Relaxed structures from a DFT study of Li on Dy's site in Dy2O3 (Ia-3)

They can include metastable forms and reference structures, such as a clean host or a free molecule. Learned potentials proposed many of the starting structures, and made any amorphous part.

A periodic cell (Dy63LiO96, charge +3, atomic moments summing to 0.9 μB), relaxed in r2SCAN with forces of up to 0.20 eV/Å left:
160
Lattice="-10.5989 -10.5989 0 -10.5989 0 -10.5989 0 -10.5989 -10.5989" pbc="T T T"
O -11.88 -11.158 -20.161
O -14.867 -14.383 -19.832
O -17.293 -16.938 -19.696
Dy -13.599 -15.874 -18.537
Dy -13.061 -10.546 -18.313
Dy -15.958 -13.272 -18.191
Dy -10.535 -7.952 -18.149
O -9.224 -9.672 -17.465
O -17.31 -14.873 -17.379
O -16.915 -19.702 -17.274
O -14.84 -17.377 -17.287
O -11.699 -12.093 -17.323
O -14.597 -11.682 -17.338
O -19.737 -17.353 -16.955
O -14.431 -14.533 -16.944
O -12.083 -9.197 -16.94
Dy -13.238 -18.2 -15.904
Dy -15.905 -15.913 -15.901
Dy -10.602 -15.886 -15.902
Dy -18.57 -13.599 -15.866
Dy -13.271 -12.948 -15.867
Dy -15.951 -10.613 -15.855
Dy -10.59 -10.631 -15.862
Dy -7.927 -8.317 -15.86
Dy -10.606 -5.315 -15.897
O -14.385 -19.824 -14.851
O -17.408 -17.301 -14.87
O -9.104 -11.963 -14.851
O -14.407 -9.232 -14.865
O -12.094 -14.525 -14.85
O -11.637 -17.367 -14.561
O -16.955 -14.426 -14.526
O -14.846 -12.105 -14.515
O -9.563 -9.102 -14.545
O -11.651 -6.788 -14.505
O -14.531 -16.948 -14.403
O -19.847 -14.882 -14.385
O -9.222 -14.839 -14.425
O -11.972 -11.652 -14.417
O -6.666 -9.567 -14.407
Dy -15.887 -18.561 -13.596
Dy -10.595 -13.258 -13.576
Dy -18.2 -15.94 -13.267
Dy -2.945 -10.586 -13.255
Dy -12.896 -15.909 -13.246
Dy -13.584 -10.593 -13.248
Dy -8.288 -10.601 -13.229
Dy -12.903 -5.32 -13.24
Dy -10.578 -18.521 -12.945
Dy -15.854 -13.281 -12.936
Dy -5.322 -13.228 -12.913
Dy -10.594 -7.946 -12.891
O -11.987 -20.047 -12.206
O -9.228 -16.895 -12.077
O -14.502 -14.859 -12.101
O -17.289 -11.709 -12.086
O -6.661 -11.63 -12.082
O -11.972 -9.535 -12.097
O -9.235 -6.308 -12.062
O -11.643 -14.401 -11.966
O -9.546 -12.091 -11.969
O -14.86 -9.107 -11.969
O -4.252 -9.096 -11.958
O -6.352 -6.832 -11.98
O -11.648 -3.767 -11.943
O -17.327 -14.61 -11.669
O -20.15 -12.154 -11.709
O -12.103 -17.276 -11.624
O -6.79 -14.512 -11.648
O -14.414 -11.969 -11.641
O -3.773 -11.945 -11.604
O -9.1 -9.213 -11.648
O -12.077 -6.639 -11.61
Li -10.606 -20.743 -11.041
Dy -2.648 -8.364 -10.684
Dy -13.352 -3.023 -10.684
Dy -7.981 -18.222 -10.625
Dy -15.822 -15.977 -10.621
Dy -10.62 -15.895 -10.599
Dy -5.347 -15.9 -10.587
Dy -13.245 -13.585 -10.592
Dy -18.324 -13.08 -10.605
Dy -7.958 -12.912 -10.586
Dy -15.883 -10.577 -10.616
Dy -10.597 -10.601 -10.592
Dy -5.319 -10.593 -10.577
Dy -13.239 -8.287 -10.593
Dy -7.944 -7.606 -10.587
Dy -10.579 -5.29 -10.595
O -9.668 -1.112 -10.366
O -17.371 -9.21 -9.551
O -3.755 -6.712 -9.553
O -14.396 -6.645 -9.559
O -9.097 -14.547 -9.534
O -12.092 -11.964 -9.549
O -6.785 -9.218 -9.538
O -9.087 -3.857 -9.501
O -0.971 -9.735 -9.368
O -9.641 -17.476 -9.231
O -14.882 -14.413 -9.237
O -17.038 -12.085 -9.179
O -6.347 -12.09 -9.215
O -11.637 -9.091 -9.225
O -9.553 -6.748 -9.22
O -11.98 -14.84 -9.092
O -9.228 -11.647 -9.101
O -14.525 -9.553 -9.112
O -3.887 -9.538 -9.086
O -6.652 -6.334 -9.103
O -11.985 -4.021 -9.072
Dy -10.6 -13.247 -8.281
Dy -15.865 -7.91 -8.315
Dy -5.293 -7.943 -8.277
Dy -10.583 -2.66 -8.269
Dy -2.982 -5.306 -7.953
Dy -8.306 -15.905 -7.947
Dy -12.892 -10.59 -7.945
Dy -7.617 -10.595 -7.94
Dy -18.056 -10.487 -7.869
Dy -8.26 -5.302 -7.934
Dy -10.595 -7.942 -7.607
Dy -5.277 -2.665 -7.588
O -14.515 -11.644 -6.795
O -9.221 -9.542 -6.796
O -1.359 -6.375 -6.803
O -11.963 -6.31 -6.833
O -6.67 -4.236 -6.777
O -9.567 -14.428 -6.65
O -11.627 -12.086 -6.663
O -6.329 -9.112 -6.657
O -4.25 -6.789 -6.658
O -9.57 -3.739 -6.707
O -6.845 -11.977 -6.318
O -12.073 -9.219 -6.331
O -9.091 -6.642 -6.349
O -3.793 -3.927 -6.346
O -6.772 -1.354 -6.328
Dy -13.241 -12.902 -5.315
Dy -10.584 -10.587 -5.287
Dy -7.943 -8.261 -5.313
Dy -2.666 -7.587 -5.273
Dy -5.298 -5.288 -5.29
Dy -7.934 -2.977 -5.282
Dy -5.251 -0.019 -5.26
O -6.786 -6.656 -4.249
O -1.477 -3.927 -4.235
O -9.115 -11.996 -4.099
O -9.528 -9.091 -3.964
O -6.338 -3.782 -3.919
O -4.237 -1.503 -3.917
O -11.965 -11.671 -3.808
O -6.672 -9.531 -3.774
O -3.92 -6.325 -3.783
Dy -10.663 -13.298 -3.022
Dy -5.299 -7.925 -2.98
Dy -8.248 -10.514 -2.644
Dy -7.616 -5.288 -2.646
O -3.913 -4.232 -1.468
O -6.348 -6.788 -1.368
O -9.067 -9.171 -1.144

A periodic cell (Dy63LiO96, charge -2), relaxed in r2SCAN:
160
Lattice="-10.5989 -10.5989 0 -10.5989 0 -10.5989 0 -10.5989 -10.5989" pbc="T T T"
Li -21.183 -21.161 -21.154
O -12.174 -12.034 -20.073
O -14.857 -14.406 -19.825
O -17.255 -16.932 -19.686
Dy -13.585 -15.894 -18.553
Dy -12.868 -10.592 -18.6
Dy -15.882 -13.24 -18.205
Dy -10.609 -7.971 -18.228
O -17.26 -14.847 -17.387
O -14.521 -11.638 -17.385
O -9.215 -9.542 -17.377
O -16.932 -19.685 -17.255
O -14.847 -17.387 -17.26
O -11.621 -12.089 -17.245
O -19.686 -17.256 -16.933
O -14.391 -14.521 -16.94
O -12.076 -9.223 -16.903
Dy -13.239 -18.205 -15.881
Dy -15.889 -15.89 -15.89
Dy -18.553 -13.586 -15.895
Dy -13.239 -12.89 -15.906
Dy -10.593 -10.592 -15.905
Dy -7.947 -8.283 -15.899
O -14.406 -19.825 -14.856
O -17.387 -17.259 -14.847
O -12.091 -14.519 -14.85
O -9.095 -11.972 -14.845
O -14.406 -9.226 -14.849
O -11.638 -17.386 -14.52
O -16.94 -14.391 -14.521
O -14.85 -12.092 -14.519
O -9.544 -9.098 -14.515
O -11.644 -6.801 -14.526
O -14.52 -16.94 -14.391
O -19.825 -14.858 -14.407
O -9.226 -14.849 -14.405
O -11.966 -11.638 -14.39
O -6.672 -9.553 -14.398
Dy -15.894 -18.552 -13.585
Dy -10.599 -13.247 -13.592
Dy -12.914 -5.298 -13.251
Dy -18.205 -15.881 -13.24
Dy -12.889 -15.906 -13.238
Dy -13.592 -10.598 -13.247
Dy -8.29 -10.598 -13.248
Dy -2.971 -10.589 -13.229
Dy -10.591 -18.602 -12.867
Dy -5.298 -13.251 -12.914
Dy -15.905 -13.239 -12.889
Dy -10.599 -7.948 -12.907
O -12.036 -20.073 -12.172
O -9.223 -16.904 -12.076
O -14.519 -14.85 -12.091
O -6.682 -11.653 -12.099
O -17.244 -11.62 -12.089
O -11.968 -9.556 -12.093
O -9.224 -6.351 -12.102
O -11.638 -14.391 -11.966
O -20.066 -12.182 -12.041
O -9.557 -12.093 -11.968
O -14.844 -9.094 -11.972
O -4.297 -9.121 -11.974
O -6.348 -6.791 -11.972
O -11.657 -3.82 -11.984
O -3.82 -11.983 -11.656
O -12.098 -6.681 -11.653
O -12.089 -17.246 -11.62
O -17.385 -14.521 -11.637
O -6.8 -14.526 -11.643
O -14.39 -11.966 -11.638
O -9.103 -9.228 -11.64
Dy -7.97 -18.228 -10.609
Dy -10.591 -15.906 -10.593
Dy -13.247 -13.592 -10.598
Dy -18.601 -12.867 -10.591
Dy -7.948 -12.908 -10.598
Dy -15.905 -10.593 -10.591
Dy -10.598 -10.598 -10.598
Dy -5.291 -10.604 -10.605
Dy -13.248 -8.289 -10.598
Dy -2.594 -8.333 -10.607
Dy -7.949 -7.604 -10.599
Dy -10.605 -5.29 -10.604
Dy -5.297 -5.3 -10.599
Dy -13.229 -2.971 -10.589
O -12.093 -11.968 -9.557
O -6.806 -9.23 -9.558
O -14.398 -6.672 -9.554
O -3.809 -6.678 -9.559
O -9.108 -3.949 -9.574
O -9.098 -14.515 -9.544
O -17.377 -9.215 -9.541
O -9.542 -17.378 -9.215
O -14.849 -14.405 -9.226
O -16.903 -12.075 -9.222
O -6.352 -12.102 -9.224
O -11.64 -9.103 -9.228
O -1.11 -9.04 -9.172
O -9.559 -6.805 -9.231
O -11.972 -14.845 -9.094
O -9.228 -11.64 -9.103
O -3.949 -9.575 -9.108
O -14.515 -9.544 -9.097
O -6.677 -6.346 -9.105
O -11.974 -4.296 -9.122
O -9.173 -1.109 -9.039
Dy -10.598 -13.249 -8.289
Dy -5.291 -7.958 -8.307
Dy -15.9 -7.947 -8.283
Dy -10.607 -2.593 -8.333
Dy -18.228 -10.608 -7.97
Dy -8.308 -5.29 -7.958
Dy -2.992 -5.315 -7.957
Dy -8.283 -15.9 -7.947
Dy -12.907 -10.598 -7.948
Dy -7.605 -10.599 -7.948
Dy -10.599 -7.948 -7.604
Dy -5.304 -2.645 -7.612
O -14.526 -11.644 -6.8
O -9.231 -9.558 -6.806
O -11.972 -6.347 -6.791
O -1.373 -6.344 -6.795
O -6.677 -4.257 -6.805
O -9.554 -14.399 -6.672
O -11.653 -12.099 -6.682
O -6.346 -9.106 -6.676
O -4.258 -6.806 -6.676
O -9.559 -3.809 -6.677
O -12.103 -9.224 -6.352
O -3.811 -3.937 -6.351
O -6.791 -11.972 -6.348
O -9.106 -6.677 -6.346
O -6.794 -1.372 -6.343
Dy -13.251 -12.914 -5.298
Dy -10.604 -10.605 -5.291
Dy -5.301 -10.6 -5.297
Dy -7.959 -8.308 -5.29
Dy -2.646 -7.613 -5.303
Dy -10.599 -5.298 -5.299
Dy -5.308 -5.308 -5.307
Dy -0.001 -5.301 -5.301
Dy -7.958 -2.992 -5.315
Dy -5.301 0 -5.3
O -9.121 -11.974 -4.299
O -6.806 -6.677 -4.257
O -1.513 -3.946 -4.269
O -9.575 -9.109 -3.949
O -6.351 -3.811 -3.937
O -4.268 -1.512 -3.944
O -11.983 -11.656 -3.82
O -6.678 -9.56 -3.809
O -3.938 -6.351 -3.811
Dy -10.588 -13.231 -2.973
Dy -5.316 -7.958 -2.992
Dy -8.333 -10.609 -2.593
Dy -7.613 -5.303 -2.645
O -3.945 -4.267 -1.513
O -6.343 -6.794 -1.373
O -9.037 -9.172 -1.111
Dy -5.3 -5.301 0

A periodic cell (Dy63LiO96), relaxed in r2SCAN with forces of up to 0.14 eV/Å left:
160
Lattice="-10.5989 -10.5989 0 -10.5989 0 -10.5989 0 -10.5989 -10.5989" pbc="T T T"
O -12.275 -12.053 -20.045
O -14.87 -14.411 -19.813
O -17.254 -16.918 -19.673
Dy -12.909 -10.58 -18.595
Dy -13.594 -15.902 -18.547
Dy -10.63 -7.966 -18.252
Dy -15.902 -13.241 -18.195
O -9.23 -9.621 -17.487
O -17.281 -14.832 -17.361
O -14.54 -11.633 -17.38
O -16.953 -19.727 -17.316
O -14.85 -17.403 -17.269
O -11.595 -12.094 -17.299
O -19.703 -17.282 -16.935
O -14.397 -14.527 -16.944
O -12.077 -9.218 -16.915
Dy -13.23 -18.206 -15.881
Dy -15.892 -15.9 -15.905
Dy -10.607 -15.873 -15.924
Dy -13.229 -12.891 -15.932
Dy -10.604 -10.606 -15.921
Dy -7.954 -8.295 -15.91
Dy -10.592 -5.318 -15.899
Dy -18.557 -13.574 -15.849
O -14.4 -19.833 -14.864
O -17.394 -17.292 -14.88
O -12.092 -14.509 -14.864
O -9.097 -11.963 -14.855
O -14.411 -9.22 -14.844
O -9.546 -9.089 -14.555
O -11.627 -17.372 -14.538
O -16.947 -14.421 -14.527
O -14.837 -12.097 -14.536
O -11.653 -6.788 -14.522
O -14.522 -16.944 -14.397
O -19.847 -14.856 -14.364
O -9.229 -14.839 -14.435
O -11.966 -11.633 -14.421
O -6.673 -9.561 -14.431
Dy -15.888 -18.568 -13.602
Dy -10.598 -13.243 -13.599
Dy -18.201 -15.94 -13.27
Dy -12.882 -15.898 -13.253
Dy -13.583 -10.596 -13.262
Dy -8.29 -10.6 -13.255
Dy -2.971 -10.581 -13.217
Dy -12.924 -5.314 -13.233
Dy -10.59 -18.557 -12.877
Dy -15.857 -13.272 -12.942
Dy -5.313 -13.241 -12.919
Dy -10.599 -7.957 -12.919
O -12.008 -20.075 -12.153
O -9.228 -16.865 -12.075
O -14.503 -14.853 -12.101
O -17.263 -11.701 -12.092
O -6.685 -11.639 -12.097
O -11.973 -9.553 -12.098
O -9.228 -6.354 -12.099
O -11.64 -14.377 -11.97
O -9.558 -12.088 -11.974
O -14.858 -9.106 -11.968
O -4.286 -9.119 -11.978
O -6.348 -6.824 -11.987
O -11.646 -3.81 -11.942
O -17.344 -14.59 -11.692
O -14.399 -11.968 -11.65
O -3.83 -11.978 -11.663
O -9.108 -9.226 -11.657
O -12.092 -17.237 -11.629
O -6.806 -14.512 -11.648
O -12.093 -6.678 -11.645
O -20.183 -11.977 -11.432
Li -10.824 -20.901 -10.643
Dy -7.971 -18.178 -10.61
Dy -15.854 -15.953 -10.622
Dy -10.599 -15.884 -10.591
Dy -5.316 -15.883 -10.602
Dy -13.243 -13.585 -10.595
Dy -18.376 -13.031 -10.599
Dy -7.954 -12.9 -10.593
Dy -15.878 -10.587 -10.616
Dy -10.595 -10.599 -10.6
Dy -5.301 -10.597 -10.597
Dy -13.24 -8.299 -10.597
Dy -2.613 -8.311 -10.613
Dy -7.946 -7.615 -10.598
Dy -10.596 -5.327 -10.599
Dy -13.289 -2.973 -10.591
O -9.481 -1.043 -9.929
O -17.357 -9.202 -9.57
O -14.397 -6.672 -9.565
O -9.091 -3.919 -9.564
O -9.101 -14.505 -9.524
O -12.094 -11.963 -9.543
O -6.812 -9.227 -9.545
O -3.795 -6.676 -9.546
O -9.552 -17.363 -9.211
O -14.88 -14.398 -9.239
O -16.991 -12.084 -9.199
O -6.356 -12.097 -9.212
O -11.641 -9.1 -9.218
O -1.113 -9.058 -9.204
O -9.552 -6.801 -9.224
O -11.982 -14.83 -9.088
O -9.233 -11.63 -9.099
O -14.518 -9.566 -9.107
O -3.962 -9.551 -9.108
O -6.669 -6.336 -9.121
O -11.961 -4.28 -9.101
Dy -10.688 -2.629 -8.434
Dy -10.596 -13.241 -8.276
Dy -5.299 -7.951 -8.292
Dy -15.875 -7.923 -8.314
Dy -18.131 -10.507 -7.952
Dy -8.297 -5.294 -7.951
Dy -2.991 -5.306 -7.951
Dy -8.29 -15.887 -7.934
Dy -12.89 -10.596 -7.934
Dy -7.61 -10.596 -7.94
Dy -10.592 -7.958 -7.593
Dy -5.289 -2.659 -7.595
O -14.519 -11.647 -6.798
O -9.227 -9.571 -6.771
O -11.974 -6.356 -6.805
O -1.373 -6.335 -6.794
O -6.672 -4.248 -6.805
O -11.632 -12.089 -6.65
O -6.348 -9.098 -6.659
O -4.258 -6.794 -6.67
O -9.568 -3.771 -6.729
O -9.555 -14.388 -6.635
O -6.804 -1.352 -6.375
O -6.825 -11.96 -6.308
O -12.074 -9.238 -6.313
O -9.1 -6.666 -6.347
O -3.8 -3.926 -6.34
Dy -13.249 -12.902 -5.298
Dy -5.299 -10.592 -5.295
Dy -7.956 -8.284 -5.289
Dy -2.648 -7.611 -5.304
Dy -5.308 -5.299 -5.297
Dy -7.97 -2.981 -5.325
Dy -5.284 -0.015 -5.286
Dy -10.588 -10.6 -5.249
O -6.796 -6.667 -4.252
O -1.47 -3.907 -4.214
O -9.12 -11.993 -4.043
O -9.551 -9.102 -3.935
O -6.359 -3.79 -3.947
O -4.261 -1.504 -3.946
O -11.977 -11.674 -3.786
O -6.679 -9.548 -3.768
O -3.928 -6.337 -3.806
Dy -10.676 -13.291 -2.963
Dy -5.305 -7.931 -2.984
Dy -7.619 -5.282 -2.654
Dy -8.266 -10.506 -2.564
O -3.95 -4.263 -1.515
O -6.342 -6.774 -1.374
O -9.018 -9.095 -1.137

A periodic cell (Dy63LiO96, charge +2), relaxed in r2SCAN with forces of up to 0.24 eV/Å left:
160
Lattice="-10.5989 -10.5989 0 -10.5989 0 -10.5989 0 -10.5989 -10.5989" pbc="T T T"
Li -10.737 -10.662 -20.436
O -12.145 -11.985 -20.045
O -14.861 -14.382 -19.823
O -17.308 -16.942 -19.719
Dy -13.601 -15.881 -18.559
Dy -12.92 -10.592 -18.524
Dy -15.905 -13.239 -18.2
Dy -10.615 -7.973 -18.202
O -17.29 -14.837 -17.379
O -14.551 -11.639 -17.374
O -9.238 -9.567 -17.383
O -16.96 -19.703 -17.287
O -14.879 -17.39 -17.284
O -11.642 -12.097 -17.23
O -19.689 -17.266 -16.937
O -14.412 -14.521 -16.938
O -12.092 -9.221 -16.893
Dy -10.627 -15.833 -15.95
Dy -15.923 -21.182 -15.914
Dy -13.275 -18.191 -15.929
Dy -15.91 -15.896 -15.896
Dy -18.544 -13.591 -15.888
Dy -13.263 -12.894 -15.884
Dy -10.612 -10.601 -15.873
Dy -7.949 -8.29 -15.885
Dy -10.584 -5.345 -15.916
O -14.393 -19.835 -14.868
O -17.385 -17.281 -14.839
O -12.112 -14.507 -14.847
O -9.105 -11.974 -14.831
O -14.418 -9.212 -14.835
O -11.672 -17.337 -14.579
O -16.963 -14.407 -14.514
O -14.895 -12.079 -14.508
O -9.546 -9.093 -14.511
O -11.649 -6.781 -14.514
O -14.533 -16.946 -14.415
O -19.838 -14.865 -14.404
O -9.242 -14.872 -14.398
O -11.99 -11.642 -14.371
O -6.657 -9.553 -14.393
Dy -15.872 -18.555 -13.58
Dy -10.604 -13.242 -13.578
Dy -12.947 -15.861 -13.263
Dy -3.024 -10.659 -13.3
Dy -18.205 -15.924 -13.24
Dy -13.608 -10.594 -13.242
Dy -8.289 -10.594 -13.237
Dy -12.916 -5.306 -13.231
Dy -10.583 -18.344 -13.039
Dy -15.943 -13.248 -12.897
Dy -5.304 -13.245 -12.893
Dy -10.6 -7.95 -12.901
O -11.7 -20.203 -12.174
O -9.203 -16.973 -12.084
O -14.553 -14.827 -12.109
O -6.662 -11.63 -12.084
O -11.992 -9.538 -12.085
O -9.227 -6.348 -12.09
O -11.669 -14.404 -11.962
O -9.557 -12.091 -11.959
O -17.487 -11.671 -12.038
O -14.879 -9.094 -11.961
O -4.093 -9.108 -11.985
O -6.327 -6.819 -11.965
O -11.554 -3.707 -11.958
O -12.087 -17.301 -11.703
O -3.801 -11.968 -11.662
O -17.394 -14.544 -11.619
O -6.791 -14.515 -11.64
O -14.481 -11.96 -11.638
O -9.115 -9.225 -11.633
O -12.108 -6.643 -11.637
Dy -10.623 -15.876 -10.581
Dy -5.282 -15.872 -10.604
Dy -13.276 -13.573 -10.594
Dy -7.947 -12.889 -10.592
Dy -15.911 -10.561 -10.596
Dy -10.608 -10.59 -10.601
Dy -5.277 -10.586 -10.593
Dy -13.257 -8.275 -10.597
Dy -7.949 -7.612 -10.595
Dy -10.588 -5.306 -10.579
Dy -5.287 -5.32 -10.598
Dy -13.226 -2.939 -10.561
Dy -7.939 -18.141 -10.511
Dy -2.603 -8.278 -10.505
Dy -18.424 -12.951 -10.411
O -9.12 -14.517 -9.559
O -17.457 -9.225 -9.588
O -6.784 -9.221 -9.561
O -14.428 -6.667 -9.551
O -12.116 -11.963 -9.55
O -3.767 -6.677 -9.549
O -9.097 -3.941 -9.55
O -9.568 -17.366 -9.212
O -14.863 -14.41 -9.22
O -16.895 -12.097 -9.198
O -6.335 -12.072 -9.22
O -11.668 -9.091 -9.221
O -1.088 -9.085 -9.158
O -9.549 -6.795 -9.223
O -9.199 -1.099 -9.165
O -11.982 -14.845 -9.108
O -9.233 -11.633 -9.099
O -14.562 -9.554 -9.106
O -3.94 -9.542 -9.092
O -6.661 -6.339 -9.101
O -11.97 -4.264 -9.113
Dy -10.604 -13.233 -8.295
Dy -15.909 -7.941 -8.286
Dy -5.298 -7.943 -8.284
Dy -10.618 -2.619 -8.303
Dy -12.914 -10.584 -7.957
Dy -7.608 -10.588 -7.958
Dy -8.313 -15.871 -7.931
Dy -18.257 -10.595 -7.944
Dy -8.286 -5.296 -7.944
Dy -2.986 -5.299 -7.937
Dy -10.609 -7.934 -7.615
Dy -5.282 -2.659 -7.577
O -14.521 -11.638 -6.788
O -9.229 -9.542 -6.788
O -11.989 -6.342 -6.816
O -1.372 -6.343 -6.791
O -6.665 -4.251 -6.788
O -9.568 -14.385 -6.657
O -11.632 -12.07 -6.664
O -6.348 -9.086 -6.674
O -4.254 -6.785 -6.66
O -9.542 -3.782 -6.68
O -6.806 -1.368 -6.353
O -6.829 -11.95 -6.316
O -12.088 -9.224 -6.328
O -9.12 -6.649 -6.347
O -3.79 -3.921 -6.332
Dy -13.266 -12.885 -5.335
Dy -10.609 -10.566 -5.32
Dy -5.283 -10.586 -5.317
Dy -7.937 -8.233 -5.348
Dy -2.647 -7.606 -5.291
Dy -5.296 -5.287 -5.294
Dy -7.957 -2.98 -5.295
O -1.49 -3.915 -4.264
O -6.785 -6.657 -4.247
O -9.108 -11.977 -4.084
O -9.526 -9.05 -3.942
O -6.344 -3.791 -3.921
O -4.249 -1.481 -3.926
O -11.972 -11.642 -3.815
O -6.672 -9.526 -3.805
O -3.919 -6.322 -3.781
Dy -10.704 -13.343 -3.11
Dy -5.283 -7.912 -2.982
Dy -8.228 -10.504 -2.772
Dy -7.595 -5.275 -2.653
O -3.906 -4.243 -1.486
O -6.363 -6.797 -1.353
O -10.481 -10.324 -1.184
O -9.359 -9.351 -1.065

A periodic cell (Dy63LiO96, charge +1, atomic moments summing to 0.9 μB), relaxed in r2SCAN with forces of up to 0.23 eV/Å left:
160
Lattice="-10.5989 -10.5989 0 -10.5989 0 -10.5989 0 -10.5989 -10.5989" pbc="T T T"
O -12.135 -12.062 -20.056
O -14.856 -14.401 -19.818
O -17.266 -16.923 -19.684
Dy -12.879 -10.566 -18.592
Dy -13.616 -15.912 -18.53
Dy -15.905 -13.236 -18.199
Dy -10.622 -7.955 -18.248
O -9.232 -9.632 -17.48
O -17.282 -14.834 -17.37
O -14.524 -11.631 -17.395
O -16.929 -19.702 -17.268
O -14.861 -17.399 -17.262
O -11.615 -12.104 -17.283
O -19.705 -17.287 -16.942
O -14.407 -14.523 -16.937
O -12.084 -9.226 -16.934
Dy -13.243 -18.202 -15.878
Dy -15.901 -15.893 -15.896
Dy -10.608 -15.889 -15.89
Dy -18.557 -13.575 -15.871
Dy -13.246 -12.892 -15.913
Dy -10.61 -10.608 -15.9
Dy -7.957 -8.28 -15.882
Dy -10.597 -5.322 -15.914
Dy -5.27 -10.61 -15.842
O -17.404 -17.284 -14.866
O -12.095 -14.508 -14.858
O -14.393 -19.827 -14.839
O -9.105 -11.961 -14.849
O -14.409 -9.218 -14.842
O -11.646 -17.371 -14.531
O -16.958 -14.415 -14.519
O -14.853 -12.091 -14.53
O -9.556 -9.09 -14.549
O -11.654 -6.791 -14.524
O -14.533 -16.938 -14.394
O -19.847 -14.865 -14.39
O -9.231 -14.84 -14.406
O -11.977 -11.63 -14.41
O -6.676 -9.549 -14.408
Dy -15.89 -18.559 -13.584
Dy -10.605 -13.239 -13.587
Dy -18.21 -15.932 -13.272
Dy -13.597 -10.592 -13.252
Dy -12.902 -15.885 -13.247
Dy -8.292 -10.598 -13.242
Dy -2.959 -10.577 -13.206
Dy -12.923 -5.314 -13.246
Dy -10.601 -18.53 -12.901
Dy -15.875 -13.256 -12.939
Dy -5.309 -13.239 -12.904
Dy -10.606 -7.956 -12.914
O -12.01 -20.04 -12.156
O -9.23 -16.89 -12.074
O -14.526 -14.839 -12.101
O -17.315 -11.691 -12.081
O -6.679 -11.638 -12.094
O -11.985 -9.544 -12.095
O -9.234 -6.342 -12.094
O -11.655 -14.37 -11.966
O -9.561 -12.081 -11.968
O -14.882 -9.111 -11.961
O -4.286 -9.112 -11.965
O -6.354 -6.806 -11.978
O -11.633 -3.791 -11.953
O -20.196 -12.149 -11.757
O -17.367 -14.573 -11.664
O -9.113 -9.217 -11.652
O -12.101 -17.223 -11.632
O -6.8 -14.514 -11.638
O -14.435 -11.961 -11.639
O -3.809 -11.974 -11.631
O -12.097 -6.666 -11.638
Li -10.775 -20.578 -10.731
Dy -7.983 -18.192 -10.605
Dy -15.857 -15.945 -10.611
Dy -10.608 -15.877 -10.593
Dy -5.32 -15.886 -10.597
Dy -13.255 -13.575 -10.592
Dy -18.4 -13.052 -10.615
Dy -7.958 -12.898 -10.591
Dy -15.91 -10.577 -10.611
Dy -10.602 -10.593 -10.595
Dy -5.303 -10.593 -10.589
Dy -13.254 -8.296 -10.597
Dy -2.629 -8.29 -10.613
Dy -7.947 -7.611 -10.595
Dy -10.599 -5.33 -10.612
Dy -13.279 -2.988 -10.61
O -9.847 -1.097 -10.448
O -14.409 -6.674 -9.556
O -9.108 -14.504 -9.531
O -12.105 -11.955 -9.548
O -17.386 -9.207 -9.538
O -6.807 -9.22 -9.545
O -3.801 -6.663 -9.543
O -9.117 -3.861 -9.519
O -9.557 -17.364 -9.217
O -14.896 -14.381 -9.236
O -17.093 -12.087 -9.182
O -6.359 -12.093 -9.213
O -11.655 -9.088 -9.22
O -1.093 -9.051 -9.22
O -9.552 -6.777 -9.224
O -11.992 -14.826 -9.092
O -9.237 -11.627 -9.099
O -14.542 -9.567 -9.109
O -3.942 -9.554 -9.101
O -6.671 -6.33 -9.11
O -11.977 -4.303 -9.085
Dy -10.604 -13.236 -8.281
Dy -5.296 -7.95 -8.29
Dy -15.882 -7.914 -8.309
Dy -10.716 -2.751 -8.317
Dy -8.294 -15.884 -7.942
Dy -12.906 -10.59 -7.939
Dy -7.614 -10.593 -7.943
Dy -18.083 -10.481 -7.854
Dy -8.288 -5.301 -7.932
Dy -2.996 -5.295 -7.947
Dy -10.604 -7.945 -7.598
Dy -5.304 -2.655 -7.585
O -14.535 -11.636 -6.793
O -9.233 -9.554 -6.784
O -11.979 -6.342 -6.792
O -1.379 -6.342 -6.803
O -6.68 -4.241 -6.788
O -11.644 -12.08 -6.659
O -6.346 -9.094 -6.665
O -4.259 -6.789 -6.666
O -9.568 -3.794 -6.683
O -9.562 -14.389 -6.647
O -6.815 -11.958 -6.317
O -12.087 -9.225 -6.324
O -9.102 -6.661 -6.347
O -3.817 -3.916 -6.345
O -6.787 -1.351 -6.322
Dy -13.259 -12.895 -5.306
Dy -10.6 -10.588 -5.274
Dy -5.292 -10.586 -5.312
Dy -7.951 -8.273 -5.306
Dy -2.652 -7.611 -5.305
Dy -5.307 -5.296 -5.291
Dy -7.962 -2.985 -5.287
O -6.797 -6.662 -4.249
O -1.492 -3.921 -4.243
O -9.121 -11.982 -4.102
O -9.548 -9.084 -3.943
O -6.351 -3.791 -3.926
O -4.251 -1.501 -3.921
O -11.981 -11.662 -3.804
O -6.678 -9.543 -3.784
O -3.928 -6.336 -3.801
Dy -10.676 -13.297 -3.027
Dy -5.306 -7.928 -2.986
Dy -8.275 -10.495 -2.628
Dy -7.616 -5.286 -2.641
O -3.933 -4.257 -1.499
O -6.349 -6.786 -1.367
O -9.077 -9.161 -1.097
